Task: estimate the SCAN result for zinc-blende mercury selenide.
Answer: volume per atom 29 A^3/atom
Experimentally, it has a volume of 28.15 Å³/atom (diffraction).

Task: estimate the PET-OMat-S+D3(BJ) (machine-learned potential) result for monoclinic As<sub>8</sub>GeSe<sub>8</sub>Sn<sub>7</sub> in P2, No. 3 (at 3 GPa).
Answer: volume per atom 25 A^3/atom

Q: What does MACE-MPA-0 (machine-learned potential) give for orthorhombic Ti-Fe-Co-Au compound TiFe<sub>2</sub>Co<sub>2</sub>Au in Imm2, No. 44?
A: The volume per atom is 13 A^3/atom.

Task: estimate the HSE06 hybrid DFT result for tetragonal Co<sub>2</sub>GePSr in I4mm, No. 107 (remark: doubtful: it includes the strain energy of another functional's geometry).
Answer: formation energy per atom -0.4 eV atom⁻¹